Computed values

CuFe7C2 in P4/mmm, (001) biaxial strain, ε = -0.5% by DFT (PBE) -> density of states at the Fermi level 0.516 states/eV per atom, spin polarisation near the Fermi level -27.54 %, largest spin moment on one atom 2.911 μB
MnCoPt6 in P4mm, +1% uniaxial strain along [100] by PET-OMat-S (machine-learned potential) -> volume 14.9 Å³/atom
WMo3S8 in P-6m2 by GFN1-xTB (tight binding) (remark: doubtful: it relaxed to a cell whose proportions differ from the given one's by over 8%) -> lowest optical phonon at the zone centre (negative if imaginary) 13.79 cm⁻¹
LaFeO3 (lanthanum iron oxide) in Pm-3m by r2SCAN meta-GGA (remark: doubtful: it includes the strain energy of another functional's geometry) -> formation energy -2.69 eV/atom; vs experiment: LaFeO3 (Pnma): formation enthalpy = -1351 kJ/mol, or -2.801 eV/atom (compiled experimental thermochemistry)
t-hafnium(IV) oxide, (110) biaxial strain, ε = +3% by DFT (PBE) -> volume 11.8 Å³/atom; vs experiment: unstrained HfO2 (P21/c): volume = 11.53 Å³/atom (diffraction)
Ga5P3As2 in I-4m2 by PET-OMAD-S (machine-learned potential) -> formation energy -0.36 eV/atom
InVO3 in R32 by DFT (PBE) -> net magnetic moment 0.40 μB/atom
TaSnSe4, 2D form, uniaxial ε = +1.5% along the shortest lattice translation by DFT (PBE) -> density of states within about 0.2 eV of the Fermi level 0.438 states/eV per atom, energy relative to the unstrained cell 1.459 meV/atom, uniaxial stress, positive in tension 0.679 N/m
ScInGa2O6 in R3, R3 atomic arrangement with 46% mixed pairs by DFT-LDA -> calculated band gap 2.59 eV
GaAlBN3 in P3m1 by PBE+D2 -> calculated smallest direct gap 0.874 eV
SnGe in I212121, (001) biaxial strain, ε = -2.4% by DFT (PBEsol) -> volume 27.7 Å³/atom
NbAlN in P31m by MACE-MPA-0 (machine-learned potential) -> shear modulus (Hill average) 70.44 GPa, Young's modulus (Hill average) 191.5 GPa, elastic constant C11 348.6 GPa, elastic constant C12 206.4 GPa, elastic constant C13 168.8 GPa, elastic constant C33 285.4 GPa
SiP2O7 in P63/m by WC -> calculated smallest direct gap 6.022 eV
wurtzite indium mononitride by GFN1-xTB (tight binding) -> volume 17.4 Å³/atom; vs experiment: volume = 15.39 Å³/atom (diffraction)
In2Ga2NAs3 in Pm by DFT (PBEsol) -> mean distance from the N site to its 4 nearest neighbours 2.133 Å
AlGa3N4 in P3m1 by DFT (PBEsol) (remark: without LO-TO splitting) -> highest zone-center phonon frequency 756 cm-1
HfMo2ReS8 in P3m1 by r2SCAN meta-GGA -> density of states within about 0.4 eV of the Fermi level 0.219 states/eV per atom, spin polarisation near the Fermi level 33.86 %, largest spin moment on one atom 0.647 μB
Hf8Al2C3N3 in P-3m1 by DFT (PBEsol) -> density of states within about 0.4 eV of the Fermi level 0.335 states/eV per atom
SnSi4C5 in P3m1, uniaxial [1-100] strain of -1% by GFN1-xTB (tight binding) -> hole mass (harmonic mean over directions) 1.117 m_e, energy relative to the unstrained cell 1.264 meV/atom, uniaxial stress, positive in tension -3.490 GPa
In3AlO6 in R3 by HSE06@PBE -> calculated smallest direct gap 3.141 eV
ReSTe in R3m by DFT-LDA -> lowest optical phonon at the zone centre (negative if imaginary) 106.0 cm⁻¹
Sn (elemental tin) in R-3 by DFT-LDA -> density of states within about 0.2 eV of the Fermi level 0.208 states/eV per atom
Al4Se3S in P3m1 by HSE06@PBE -> calculated band gap 1.95 eV
TiVO4 in Pmn21 by revTPSS (remark: doubtful: it includes the strain energy of another functional's geometry) -> energy relative to the P21/c structure 17.09 meV/atom
Zn2SSe in P-4m2 by PBE0@PBE -> calculated smallest direct gap 3.490 eV
Fe2VO5 in Cmcm by PBE+U -> lattice constant a 3.818 Å, lattice constant b 9.967 Å, lattice constant c 9.822 Å
Ba4Cd3Mn2As6 in Cmcm by DFT (PBE) -> largest spin moment on one atom 4.000 μB
Ga2SeS in P-6m2, (0001) biaxial strain, ε = -1.2% by rev-vdW-DF2 -> hole mass (harmonic mean over directions) 0.324 m_e, energy relative to the unstrained cell 2.798 meV/atom, mean in-plane stress, positive in tension -1.503 GPa
BaCaCu2O4 in Amm2 by MACE-MPA-0 (machine-learned potential) -> lowest optical phonon at the zone centre (negative if imaginary) -136.7 cm⁻¹
CdBr2 (cadmium dibromide), 2D form, +1.5% equibiaxial in-plane strain by r2SCAN meta-GGA (remark: without LO-TO splitting) -> highest zone-center phonon frequency 174 cm-1
YPdSn in F-43m by r2SCAN meta-GGA -> density of states within about 0.2 eV of the Fermi level 1.024 states/eV per atom, mean Fermi velocity 3.162 10⁵ m/s
Na2Co2O3 in P21/c by PBE+U -> largest spin moment on one atom 2.580 μB